DFT results

Formula & Symmetry & System & Theory & Remark & Volume [Å³ per atom] & measured \\
\hline
Sn₂S₃Se & P3m1 & -2% equibiaxial strain in (0001) & PBE+D3(BJ) & - & 22.8 & - \\
MoSSe & P3̄m1 & - & GFN1-xTB (tight binding) & doubtful: it relaxed to a cell whose proportions differ from the given one's by over 8% & 19.0 & - \\
Ca₄ZnO₅ & I4/mmm & +1.6% strain applied along the [001] axis & DFT (r2SCAN) & - & 13.2 & - \\
Ti₃Nb₂Al₃ & P6₃/mcm & - & PET-MAD-S 1.6 (machine-learned potential) & - & 17.4 & - \\
PtNiSi₂ & Pmc2₁ & -3% strain applied along the [001] axis & PET-OMAD-S (machine-learned potential) & - & 13.2 & - \\
MoAl₁₂ & Im3̄ & -1% strain applied along the [111] axis & SevenNet-0 (machine-learned potential) & - & 16.7 & - \\
Sn₂PbSi₅ & Pm & +1.2% equibiaxial strain in (001) & SevenNet-0 (machine-learned potential) & - & 26.8 & - \\
Ge₂SbAuTe₅ & P3m1 & +1% equibiaxial strain in (0001) & rev-vdW-DF2 & - & 27.8 & - \\
V₂O₅ & Cmmm & - & DFT (PBE) & - & 11.7 & V2O5 (Pmmn): volume 12.65 Å³/atom (diffraction) \\
MgSr₂TeO₆ & P4/mmm & under 2 GPa pressure & DFT (r2SCAN) & - & 12.7 & - \\
Ti₄VCN₄ & Immm & +0.8% equibiaxial strain in (001) & GFN1-xTB (tight binding) & - & 8.8 & - \\
MgZnO₂ & Pmn2₁ & -1% equibiaxial strain in (001) & PBE+D3(BJ) & - & 12.6 & - \\
BaSrZr2O6 & Fm-3m & - & SevenNet-l3i5 (machine-learned potential) & - & 15.1 & - \\
TiO₂(B) & - & - & rigid-ion Morse (force field) & doubtful: it relaxed to a cell whose proportions differ from the given one's by over 8% & 12.2 & TiO2 (P42/mnm): volume 10.41 Å³/atom (diffraction) \\
SrNbO₃ & Imma & - & DFT (PBEsol) & - & 12.9 & SrNbO3 (Pnma): volume 13.07 Å³/atom (diffraction) \\
stishovite (SiO₂) & - & +2.4% strain applied along the [110] axis & BKS (force field) & - & 7.7 & unstrained SiO2 (P42/mnm): volume 7.77 Å³/atom (300 K, diffraction) \\
Ge₂SiC & Pmm2 & - & GFN1-xTB (tight binding) & - & 17.7 & - \\
Pb₃SSeTe & Imm2 & - & DFT (PBEsol) & - & 29.1 & - \\
calcite-type ScBO₃ & - & +2% equibiaxial strain in (112̄0) & CHGNet 0.3.0 (machine-learned potential) & - & 10.5 & unstrained ScBO3 (R-3c): volume 9.93 Å³/atom (diffraction) \\
Hg₂SSe & P3m1 & - & PET-MAD-S 1.6 (machine-learned potential) & - & 27.9 & - \\
NaCl-type GaN & - & -0.8% strain applied along the [111] axis & PET-MAD-S 1.6+D3(BJ) (machine-learned potential) & - & 9.2 & unstrained GaN (P63mc): volume 11.52 Å³/atom (diffraction) \\
GaAl₃N₄ & Cm & -0.5% equibiaxial strain in (001) & DFT (PBEsol) & - & 10.6 & - \\
CoNiSi & F4̄3m & - & DFT (r2SCAN) & doubtful & 12.7 & - \\
PtNi₃SiGe₃ & Pm & -0.8% equibiaxial strain in (001) & DFT (PBEsol) & - & 13.5 & - \\
ScHF₂ & P4/mmm & - & DFT-LDA & - & 15.2 & - \\
PbFe2ZrO6 & R3 & - & SevenNet-0 (machine-learned potential) & - & 12.5 & - \\
Na₆LiAgS₄ & C2/m & - & PET-OMat-S (machine-learned potential) & - & 23.5 & - \\
HgZn3S4 & Pm & - & PET-MAD-S 1.6+D3(BJ) (machine-learned potential) & - & 20.7 & - \\
Cu₂InAlS₄ & I4̄ & +2% equibiaxial strain in (001) & PET-OMat-S (machine-learned potential) & - & 20.4 & - \\
BiSbSe2I2 & Pmn21 & - & PET-OMat-S+D3(BJ) (machine-learned potential) & - & 31.3 & - \\
wurtzite MgTe & P63mc & at 3 GPa & PBE+SOC & - & 32.0 & MgTe (P63mc) at ambient pressure: volume 33.00 Å³/atom (diffraction) \\
In₇As₆Sb & R3m & - & PET-OMAD-S (machine-learned potential) & - & 29.1 & - \\